1. manganese(II) carbodiimide (MnCN$_2$) [P6$_3$/mmc], in the unit cell of CoCN$_2$: r2SCAN elastic stiffness c44 -48.92 GPa, maximum atom-resolved spin moment 3.855 μB
2. Sc2Mn3Fe [P63/mmc]: SevenNet-l3i5 (machine-learned potential) elastic stiffness c44 11.37 GPa, Poisson's ratio (Hill) 0.423, polycrystalline longitudinal sound velocity 5.354 km/s, transverse acoustic velocity v$_T$ in polycrystalline form 1.954 km/s, Debye temperature Θ$_D$ from the average sound velocity 273.6 K
3. Cd$_3$Hg$_2$S$_6$Zn [P3m1]: MACE-MPA-0 (machine-learned potential) elastic stiffness c44 13.84 GPa, Poisson's ratio (Hill) 0.359, polycrystalline longitudinal sound velocity 3.665 km/s, transverse acoustic velocity v$_T$ in polycrystalline form 1.719 km/s, Debye temperature Θ$_D$ from the average sound velocity 195.6 K
4. HMgRaSb [P3m1], in the unit cell of RaMgAsH: PET-MAD-S 1.6 (machine-learned potential) elastic stiffness c44 27.87 GPa, Poisson's ratio (Hill) 0.310, polycrystalline longitudinal sound velocity 3.568 km/s, transverse acoustic velocity v$_T$ in polycrystalline form 1.872 km/s, Debye temperature Θ$_D$ from the average sound velocity 214.5 K
5. Al$_2$Fe$_5$ [R$\bar{3}$m]: EAM (force field) elastic stiffness c44 61.51 GPa, Poisson's ratio (Hill) 0.289, polycrystalline longitudinal sound velocity 6.136 km/s, transverse acoustic velocity v$_T$ in polycrystalline form 3.344 km/s, Debye temperature Θ$_D$ from the average sound velocity 477.0 K
6. CoSb2O6 [P-31m]: r2SCAN elastic stiffness c44 53.11 GPa, maximum atom-resolved spin moment 2.738 μB, Poisson's ratio (Hill) 0.309, polycrystalline longitudinal sound velocity 6.055 km/s, transverse acoustic velocity v$_T$ in polycrystalline form 3.184 km/s, Debye temperature Θ$_D$ from the average sound velocity 469.1 K; vs observed: CoSb2O6 (P42/mnm): ordered moment 3.3 μB (for Co, give or take 0.2, extrapolated to 0 K, by neutron diffraction)
7. AlAuLiSc [F$\bar{4}$3m]: HSE06 elastic stiffness c44 92.68 GPa, Poisson's ratio (Hill) 0.226, polycrystalline longitudinal sound velocity 5.168 km/s, transverse acoustic velocity v$_T$ in polycrystalline form 3.076 km/s, Debye temperature Θ$_D$ from the average sound velocity 399.0 K
8. InO$_6$SbSc$_2$ [R3]: SevenNet-0 (machine-learned potential) elastic stiffness c44 47.92 GPa, Poisson's ratio (Hill) 0.327, polycrystalline longitudinal sound velocity 5.756 km/s, transverse acoustic velocity v$_T$ in polycrystalline form 2.916 km/s, Debye temperature Θ$_D$ from the average sound velocity 412.6 K